| compound | space group | case | expt. | method | remark | average volume per atom [A^3/atom] |
|---|---|---|---|---|---|---|
| rutile germanium dioxide | #136 | - | volume = 9.22 Å³/atom (diffraction) | rigid-ion Morse (force field) | - | 9.4 |
| monoclinic Al2GaInAs3Sb | #4 | SL with (m, n) = (2, 2) | - | PET-MAD-S 1.6 (machine-learned potential) | - | 25.7 |
| tetragonal SnIn5AgCu | #99 | SL with (m, n) = (2, 2) | - | r2SCAN | - | 22.7 |
| YScO3 | P63/mmc | - | - | PBE | - | 13.7 |
| rhombohedral WTaN | #166 | SL with (m, n) = (2, 2) | - | PBEsol | - | 12.6 |
| hexagonal yttrium nickelate (YNiO3) | #194 | - | - | PET-OMat-S (machine-learned potential) | - | 12.5 |
| tetragonal AgMgLi2 | #123 | SL with (m, n) = (1, 1) | - | PBE | - | 18.0 |
| TiTa2VC2 | Pm | - | - | optB88-vdW | - | 12.9 |
| In2Al4As4BiP | P3m1 | 1 + 1 superlattice | - | r2SCAN | - | 25.5 |
| rhombohedral NiPtFeMn | #160 | - | - | MACE-MPA-0 (machine-learned potential) | not the ground state | 12.9 |
| tetragonal GaAlPAs | #115 | SL with (m, n) = (2, 2) | - | GFN1-xTB (tight binding) | - | 22.2 |
| monoclinic LuCsSeS | #10 | SL with (m, n) = (1, 1) | - | PBEsol | - | 28.5 |